First-principles data

Measurements on FeCu (alloy, Fm-3m) find a saturation moment per atom of 1.162 μB (0 K, saturation magnetization). GGA-PBEsol gives FeCu (space group P6̄m2) a net spin moment of 1.17 μB/atom.
PET-MAD-S 1.6 (machine-learned potential) predicts that Ga4PAsSb2 (space group P3m1) has an E_form of -0.29 eV atom⁻¹.
Measurements on unstrained GaSb (zinc blende, F-43m) find a highest zone-centre phonon of 225.6 cm⁻¹ (Raman scattering). GGA-PBE predicts that GaSb (space group F4̄3m) (at the lattice parameters of InSb) (remark: without LO-TO splitting) has a highest Γ-point phonon frequency of 155 cm^-1.
GGA-PBE predicts that PbCu₂GeSe₄ (space group I4̄) (-4.5% (001) biaxial strain) has an a-axis length of 5.629 Å, a lattice parameter c of 12.77 Å, a theoretical density of 5.931 g cm⁻³, an average nearest-neighbor distance of 2.506 Å, a shortest Cu–neighbor distance in the first coordination shell of 2.450 Å and a longest Cu–X distance (X = first-shell neighbor) of 2.476 Å.